## tetragonal RuSi3 (space group I4/mmm)
r2SCAN results
E_form: -0.09 eV/atom

## Ga3Ge2 (space group R-3m)
r2SCAN results
E_form: 0.05 eV/atom

## monoclinic As2Ba5C (space group C2/m)
r2SCAN results
E_form: -0.84 eV/atom

## hexagonal GaO6SnTa (space group P6_322)
r2SCAN+rVV10 results
E_form: -2.29 eV/atom

## hexagonal Laves phase Fe2Nb
r2SCAN results
E_form: -0.02 eV/atom
experimental value: formation enthalpy = -40.8 kJ/mol (C14 Laves (MgZn2 type), drop solution calorimetry)

## triclinic Al3NTe3 (space group P1)
r2SCAN+rVV10 results
E_form: -0.76 eV/atom

## tetragonal BiCu3O4 (space group I4/mmm)
r2SCAN+rVV10 results
E_form: -0.79 eV/atom

## trigonal AlGaPt2Te5 (space group P-3m1), no spin
r2SCAN+rVV10 results
E_form: -0.27 eV/atom

## triclinic CCuSr (space group P-1)
r2SCAN results
E_form: -0.06 eV/atom

## orthorhombic GeO6Sn2 (space group Pbcn)
r2SCAN+rVV10 results
E_form: -1.89 eV/atom

## monoclinic Mo4Te3 (space group P2_1/m)
r2SCAN+rVV10 results
E_form: -0.15 eV/atom

## orthorhombic Cu2MoO3 (space group Immm)
r2SCAN results
E_form: -1.07 eV/atom

## orthorhombic Ge5Mn3Zn2 (space group Cmmm)
r2SCAN results
E_form: -0.06 eV/atom

## triclinic Ga2O5Se (space group P-1)
r2SCAN+rVV10 results
E_form: -1.60 eV/atom

## tetragonal Al2NTi6 (space group I4/mmm)
r2SCAN results
E_form: -0.69 eV/atom

## NaCaMgAlSi4O12 (space group C2)
r2SCAN results
E_form: -3.10 eV/atom

## WNiRu (space group Amm2)
r2SCAN results
E_form: -0.04 eV/atom

## hexagonal HfSe (space group P6_3/mmc)
r2SCAN+rVV10 results
E_form: -1.07 eV/atom

## rhombohedral CaNdNi6 (space group R-3m)
r2SCAN results
E_form: -0.20 eV/atom

## tetragonal Ag2Pm3 (space group P4/mmm)
r2SCAN results
E_form: -0.23 eV/atom

## HgCdO2 (space group Pmma)
r2SCAN+rVV10 results
E_form: -0.81 eV/atom

## hexagonal Mg19N10SiTe2 (space group P6_3/mmc)
r2SCAN results
E_form: -0.74 eV/atom

## Au5SbS4 (space group P21/c)
r2SCAN+rVV10 results
E_form: -0.09 eV/atom

## rhombohedral Be3Mn (space group R-3m)
r2SCAN results
E_form: -0.15 eV/atom